* CsAg₅Te₃ (space group P4₂/mnm), lattice parameters and atomic positions from r2SCAN+rVV10: mBJ computed min. direct gap 0.43 eV
* smithsonite (ZnCO3) (space group R-3c): RPBE elastic constant C33 127 GPa, elastic constant C44 27.3 GPa, elastic constant C66 48.0 GPa
* monoclinic indium tantalate: r²SCANh cell volume per atom 12.0 Å^3/atom; vs measured: volume = 11.98 Å³/atom (diffraction)
* ordered Ba₀.₅Sr₀.₅TiO₃ (space group Fm3̄m): MS2 lattice parameter a 7.896 Å
* alpha-titanium: LDA G_iso 43.8 GPa, isotropic Young's modulus 118 GPa, Poisson's ratio (polycrystalline average) 0.345, elastic constant C11 189 GPa, elastic constant C12 94.4 GPa, elastic constant C13 92.8 GPa; vs measured: shear modulus = 43 GPa (α hcp), Young's modulus = 107 GPa (α (hcp), 298 K), Poisson's ratio = 0.32 (298 K), C11 = 162 GPa (hcp, single crystal), C12 = 92 GPa (hcp, single crystal, 298 K), C13 = 68 GPa (hcp, single crystal, 73 K)
* tetragonal tungsten disilicide: revPBE+D3 elastic constant C33 608 GPa, elastic constant C44 230 GPa, elastic constant C66 238 GPa; vs measured: C33 = 552.3 GPa, C44 = 211.6 GPa, C66 = 217.5 GPa
* hexagonal Pd₂Ge (space group P6̄2m): PBE ΔE_f -0.53 eV atom⁻¹
* FeO (space group Fm-3m): LAK computed E_gap 0.00 eV
* AlB2-type vanadium diboride: rVV10 G_iso 239 GPa, isotropic Young's modulus 559 GPa, Poisson's ratio (polycrystalline average) 0.171, elastic constant C11 675 GPa, elastic constant C12 119 GPa, elastic constant C13 128 GPa; vs measured: Young's modulus = 510 GPa
* Cs₃Cu₂I₅ (space group Pnma): revTPSS (remark: it relaxed far from the starting structure) ΔE_f -1.01 eV atom⁻¹
* C14 NbMn₂: rVV10 ΔE_f -0.20 eV atom⁻¹; vs measured: formation enthalpy = -45.04 kJ/mol (C14 Laves, MgZn2-type, 298 K, drop isoperibolic calorimetry in Ni bath)
* scheelite SrWO4 (space group I41/a): PBE0 (remark: without LO-TO splitting) maximum zone-center phonon frequency (no LO-TO splitting) 956 cm-1; vs measured: highest zone-centre phonon = 921 cm⁻¹ (room-temperature Raman scattering)
* CuP2 (space group P21/c): OFR2 ΔE_f -0.14 eV atom⁻¹; vs measured: formation enthalpy = -121 kJ/mol (298.15 K)
* filled skutterudite PrFe₄P₁₂: optB86b-vdW elastic constant C33 333 GPa, elastic constant C44 115 GPa, elastic constant C66 115 GPa
* terbium phosphate (space group I4₁/amd): RPBE (remark: the highest of several in any direction) wavenumber of the LO mode at the zone centre 1113 cm-1
* barium manganite (space group P6₃mc): BLYP static ε_r 24.9